First-principles data

PET-OMat-S (machine-learned potential) predicts that the neutral point defect Va_P in hexagonal La2Ni2SbP (P-6m2) (24-atom simulation cell, with respect to the elemental phases) has an energy of formation of 3.90 eV.
PBEsol+DMFT gives orthorhombic NbMoIr3Co3 (Amm2) a max. long-lived d moment (PM state) of 0.399 μ_B, a max. d-shell μ_inst of 1.779 μ_B and a QP mass enhancement of 1.550.
mBEEF gives a neutral Ta-on-Al antisite (next to 8 Al and 4 Ta) in TiTaRuAl5 (P4/mmm) (32-atom cell) an average DOS within approximately ±0.4 eV of the Fermi level of 0.613 states/eV per atom.
r2SCAN gives the rhombohedral Ti2VMo2(0001) surface (R-3m) (18.0 Å thin film) a mean nearest-neighbour distance of 2.608 Å, a film thickness (nucleus to nucleus) of 16.84 Å and a min. internuclear distance of 2.511 Å.
PBEsol predicts that the tetragonal BaCuSF(100) surface (P4/nmm) (8.1 Å thin film) has a theoretical lowest direct band-gap energy E_dir of 1.841 eV. Experiment gives bulk BaCuSF (P4/nmm) a band gap of 3.2 eV (optical measurement).
HSE06 gives the neutral point defect Va_Ga (9-fold site) in hexagonal YPd6Ga4 (P-6m2) (33-atom simulation cell) an average DOS within approximately ±0.4 eV of the Fermi level of 0.328 states/eV per atom.
PBEsol predicts that a thin film exposing the (001) face of AuBiO2 (≈12-Å-thick layer with the outermost Bi substituted by Y, indices in the ordered crystal's lattice basis) has an ionization potential of 4.43 eV.
r2SCAN gives the orthorhombic Mn5Ge(100) surface (Cmmm) (5.6 Å thin film) (remark: doubtful: it includes the strain energy of another functional's geometry) a surface energy per unit area of 2.49 J/m2.
HSE06 predicts that the double perovskite Ba2CaTeO6(110) surface (5.9 Å thin film) has an ionization potential of 5.94 eV.
PBEsol gives the (010) surface of Ge3SSeTe (Cm) (9.9 Å film) an electron affinity of 4.19 eV.
r2SCAN gives the neutral point defect Va_Sn (6-fold site) in orthorhombic CsRbHgSn (Amm2) (32-atom simulation cell) a theoretical gap between the highest occupied and lowest unoccupied levels of 0.000 eV.
PBEsol predicts that Hf3Cr2C2N3 (R3m) has an average DOS within approximately ±0.4 eV of the Fermi level of 0.463 states/eV per atom, a spin polarization near the Fermi level of 39.99 % and a maximum spin magnetic moment on a single atom of 1.722 μ_B.
BEEF-vdW gives the hexagonal HfTiGe(10-10) surface (P-62m) (18.2 Å thin film) a theoretical VBM–CBM gap of 0.00 eV.
PBEsol predicts that a neutral Cu vacancy (site 3 of 3) in NiCu3 (C2/m) (32-atom cell) (remark: doubtful: it relaxed to a cell whose proportions differ from the given one's by over 8%) has an average DOS within approximately ±0.4 eV of the Fermi level of 0.593 states/eV per atom.
HSE06 predicts that the point defect In_Ta (site 1 of 2) in trigonal Ta2CrSe4Te2 (P3m1) (1 of 8 replaced) has a total spin magnetic moment of the cell of 8.374 μ_B and a maximum spin magnetic moment on a single atom of 3.400 μ_B.
LDA predicts that the tetragonal CaScTaIr2(100) surface (I-4m2) (4.3 Å thin film) has an average DOS within approximately ±0.2 eV of the Fermi level of 1.125 states/eV per atom.
r2SCAN predicts that tetragonal La4Ag3Cu (P4/mmm) has an average DOS within approximately ±0.4 eV of the Fermi level of 0.969 states/eV per atom.
r2SCAN+rVV10 gives trigonal MgLaNi2P2 (P-3m1) an average DOS within approximately ±0.2 eV of the Fermi level of 0.462 states/eV per atom.
PET-OMat-S (machine-learned potential) predicts that Cs3Rb2CuSb2 (R-3m) has a Voigt–Reuss–Hill shear modulus of 5.78 GPa, a Young's modulus (Voigt–Reuss–Hill average) of 15.15 GPa, an elastic stiffness coefficient c11 of 24.76 GPa, an elastic stiffness coefficient c12 of 10.75 GPa, an elastic stiffness coefficient c13 of 4.33 GPa and an elastic stiffness coefficient c33 of 31.52 GPa.
r2SCAN gives the rhombohedral V3PO7(11-20) surface (R3m) (12.0 Å thin film) a surface energy per unit area of 1.56 J/m2.
LDA gives the monoclinic InGa2AlSe6(001) surface (C2/c) (6.5 Å thin film) (remark: doubtful: it includes the strain energy of another functional's geometry) a surface energy per unit area of 0.34 J/m2.
PBEsol gives the hexagonal Hf2ZrNbN4(11-20) surface (P-6m2) (7.7 Å thin film) an average DOS within approximately ±0.2 eV of the Fermi level of 0.544 states/eV per atom.
PBEsol predicts that the point defect Sn_In in monoclinic Ag3In (C2/m) (1 of 8 replaced) has an energy of substitution of 0.19 eV.
optB88-vdW predicts that tetragonal CrNi4 (I4/m) (remark: doubtful: it includes the strain energy of another functional's geometry) has a formation energy of -0.02 eV per atom.